| crystal | space group | system | functional | remark | calculated band gap Eg [eV] | experiment |
|---|---|---|---|---|---|---|
| CsO | Immm | - | GLLB-SC | - | 4.71 | - |
| Ti2HfBa3O9 | No. 123 | shear strain of +2.25% between the [100] and [001] directions | DFT (PBEsol) | - | 1.73 | - |
| wurtzite MgTe | P63mc | +1.5% biaxial strain in the (0001) plane, other dimensions held | GW (G₀W₀@PBE) | - | 3.33 | unstrained MgTe (β, wurtzite, P63mc): band gap 3.49 eV (direct) |
| zinc-blende GaN | - | under 2 GPa | HSE06@PBE | - | 3.11 | GaN (zincblende, F-43m) at ambient pressure: band gap 3.28 eV |
| HgSbS2 | No. 166 | - | DFT (r2SCAN) | - | 0.00 | - |
| hcp Hf | - | ε_biax = +1.5% in the (10-10) plane | DFT (LDA) | - | 0.00 | unstrained Hf (hcp, P63/mmc): band gap 0 eV (a metal, no gap) |
| SnSi3O8 | No. 71 | ε_biax = +1.5% in the (010) plane | hybrid DFT (HSE06) | - | 5.18 | - |
| VNb2Ta2N5 | No. 12 | under 6 GPa | DFT (PBE) | - | 0.00 | - |
| SnSiGe2 | Cm | - | hybrid DFT (HSE06) | - | 0.22 | - |
| Ga4AlP2As3 | R3m | - | DFT (PBEsol) | - | 0.92 | - |
| GaB2As3 | Imm2 | +0.5% biaxial strain in the (001) plane | HSE06@PBE | - | 1.19 | - |
| cubic perovskite BaCrO3 | Pm-3m | - | hybrid DFT (HSE06) | not the ground state | 0.00 | - |
| NbTaCN | No. 156 | ε_biax = +2.4% in the (11-20) plane | DFT (PBEsol) | - | 0.00 | - |
| PdTeSe | No. 156 | - | PBE+D2 | - | 0.00 | - |
| TiScC2 | No. 166 | - | RPBE | - | 0.00 | - |
| TaLuLa2O7 | No. 65 | - | hybrid DFT (HSE06) | - | 4.41 | - |
| AlGa2LuSe6 | No. 146 | - | HSE06@PBE | doubtful: the step to a band edge, which was taken from another method's bands, may not hold here | 0.79 | - |
| Hf2PbCaO6 | No. 25 | - | BLYP | - | 3.39 | - |
| ScZrIr4 | F-43m | - | DFT (PBEsol) | - | 0.00 | - |
| MoWS2Se2 | No. 156 | ε_biax = +2% in the (0001) plane | HSE06@PBE | - | 1.07 | MoWS2Se2 (alloy, P63/mmc): optical gap 1.74 eV (nanostructure, UV-Vis absorbance) |
| CdH2O2 | - | two-dimensional (2D) nanosheet | rSCAN | - | 2.86 | - |
| α-WO3 | No. 129 | +1.5% [001] uniaxial strain | GW (G₀W₀@PBE) | - | 1.15 | unstrained WO3 (P21/c): band gap 2.7 eV (indirect) |
| gamma-Si3N4 | - | - | HSE06@PBE | - | 4.75 | band gap 5.05 eV (γ, spinel) |
| BiP3Se2Te4 | Imm2 | - | DFT (PBEsol) | - | 0.00 | - |
| Sn6Mn6Mg | No. 191 | spin-paired calculation | DFT (PBEsol) | - | 0.00 | - |
| NbLaSr2O6 | No. 25 | ε_biax = +3% in the (001) plane, all other strains zero | DFT (PBEsol) | - | 2.51 | - |
| NbGaO4 | No. 65 | - | HSE06@PBE | - | 3.47 | - |
| SnGeSeTe | No. 6 | shear strain of +3.6% between the [100] and [010] directions | GW (G₀W₀@PBEsol) | - | 0.66 | - |
| beta-quartz SiO2 | - | ε_biax = -1.5% in the (0001) plane | PBE0@PBE | - | 8.22 | unstrained SiO2 (quartz, P3121): band gap 9.0 eV (approximate) |
| K5AgSe3 | P-62m | +1.5% biaxial strain in the (0001) plane | DFT (r2SCAN) | - | 1.41 | - |
| Ti3ScN | Pm-3m | at 1.5 GPa | WC | - | 0.00 | - |
| AlGa6InN8 | No. 8 | -3% [100] uniaxial strain | DFT (PBEsol) | - | 1.68 | - |